Calculated properties

MAX-phase Ti2CGe (+1% biaxial strain in the (10-10) plane) was studied in r2SCAN, where its mean atomic volume equals 13.5 Å3/atom.
Within PBEsol, L12 TaRh3 (+2.4% uniaxial strain along [001]) is found to have a mean atomic volume of 14.4 Å3/atom. Experimentally, unstrained TaRh3 (Pm-3m) has a volume of 14.38 Å³/atom (diffraction).
LaTiNO2 (space group I2_12_12_1) was studied in MACE-MPA-0 (machine-learned potential), where its mean atomic volume equals 12.5 Å3/atom.
W4Se3S3Te2 (space group P1) was studied in HSE06+D3(BJ), where its mean atomic volume equals 19.2 Å3/atom.
Within PBEsol, LaNi2P2 (space group I4/mmm) (+2% biaxial strain in the (001) plane) is found to have a mean atomic volume of 15.2 Å3/atom. Experiment gives unstrained LaNi2P2 (I4/mmm) a volume of 15.47 Å³/atom (diffraction).
Within PBEsol, Ga3Al2P5 (space group Imm2) is found to have a mean atomic volume of 20.3 Å3/atom.
Mg2Cu3Bi (space group R-3m) was studied in r2SCAN+D3(BJ)-ATM, where its mean atomic volume equals 17.9 Å3/atom.
AuGeAs2 (space group C2/m) (+1.5% biaxial strain in the (010) plane) was studied in PET-OMat-S (machine-learned potential), where its mean atomic volume equals 21.1 Å3/atom.
Within PET-OMAD-S (machine-learned potential), TaRh2Al (space group P4/mmm) is found to have a mean atomic volume of 14.3 Å3/atom.
Within mBEEF, MgCdZn2S4 (space group P-42m) (-1% biaxial strain in the (001) plane) is found to have a mean atomic volume of 21.6 Å3/atom.
AlGa2NAs2 (space group Imm2) was studied in r2SCAN, where its mean atomic volume equals 18.0 Å3/atom.
Within LDA, SrCu4As2 (space group R-3m) is found to have a mean atomic volume of 16.0 Å3/atom. Measurements on it find a volume of 17.08 Å³/atom (diffraction).
Within HSE06, ZrTiZn2Cu2In2 (space group P-4m2) is found to have a mean atomic volume of 16.6 Å3/atom.
InGa2AsSb2 (space group P3m1) (-3.6% biaxial strain in the (0001) plane) was studied in LDA, where its mean atomic volume equals 26.5 Å3/atom.
Within PBEsol, Sb2O2S (space group C2/c) is found to have a mean atomic volume of 18.6 Å3/atom.
Ti3Ru (space group Immm) was studied in r2SCAN, where its mean atomic volume equals 15.7 Å3/atom.
Within HSE06, RhPt5 (space group C2/m) (+1.2% uniaxial strain along [100]) is found to have a mean atomic volume of 14.9 Å3/atom.
ZrNi6Al (space group P4/mmm) (at 4 GPa) was studied in AM05, where its mean atomic volume equals 11.5 Å3/atom.
Within BLYP, Mo2GaC (space group P-6m2) is found to have a mean atomic volume of 13.8 Å3/atom.
Within SevenNet-l3i5 (machine-learned potential), CsVS2 (space group C2/c) (-1% uniaxial strain along [010]) is found to have a mean atomic volume of 31.9 Å3/atom.
Within LDA, GeSbS3 (space group R3m) is found to have a mean atomic volume of 20.4 Å3/atom.
LaCoNiAs2 (space group I-4m2) was studied in MACE-MPA-0 (machine-learned potential), where its mean atomic volume equals 17.3 Å3/atom.
Lu2SiGeS2 (space group P-4m2) was studied in r2SCAN+SOC, where its mean atomic volume equals 19.2 Å3/atom.
L12 Ni3Ge (space group Pm-3m) (-3% biaxial strain in the (111) plane) was studied in LDA, where its mean atomic volume equals 10.2 Å3/atom.